First-principles data

compound; symmetry; system; experiment; functional; magnetization M [Bohr magnetons per atom]
calcium chromium chloride CaCrCl5; C2/c; -; -; DFT-PBE; 0.4
copper zinc oxide CuZn2O3; I-4m2; -; -; DFT-PBEsol; 0.1
Fe-Co-Ni compound Fe2CoNi; Fm-3m; under 3 GPa pressure; -; rVV10; 1.9
Ru-Fe-Pb compound RuFe3Pb4; R3; -; -; DFT-PBE; 0.9
cobalt cadmium nitride Co3CdN; Pm-3m; -; -; DFT-PBE; 0.7
lithium palladium chromium fluoride LiPdCrF6; P-31c; -; -; PBE+U; 0.1
strontium vanadium molybdenum oxide Sr4VMo2O12; P-1; -; -; DFT-r2SCAN; 0.1
lead bismuth ruthenium oxide PbBi2RuO6; R32; under 6 GPa pressure; -; DFT-PBE; 0.2
Fe-Co-Ni compound FeCoNi; P3m1; +1.5% biaxial strain parallel to (0001), zero out-of-plane strain; unstrained Fe0.3333Co0.3333Ni0.3333 (alloy, Fm-3m): saturation moment per atom = 1.7 μB (5 K, SQUID magnetometry); DFT-PBE; 1.6
sodium neodymium zirconium oxide NaNdZr2O6; Fm-3m; -; -; DFT-PBE; 0.3
lithium iron niobium oxide LiFeNbO4; Imma; shear strain of +4.5% between the [100] and [010] directions; -; DFT-PBE; 0.6
Hf2ZrMoO8; P2; -; -; DFT-r2SCAN; 0.2
lithium nickel niobium oxide Li2Ni3NbO8; P63mc; -4.5% biaxial strain parallel to (0001), zero out-of-plane strain; -; DFT-PBE; 0.2
Mn-Ga compound MnGa4; Im-3m; biaxial ε∥ = -1.2%, (001) plane; -; DFT-r2SCAN; 0.0
KTiS2; R-3m; +3% biaxial strain in the (11-20) plane; -; DFT-PBE; 0.2
Mn-Al compound Mn3Al; I4/mmm; biaxial ε∥ = -1%, (001) plane; -; DFT-r2SCAN; 0.5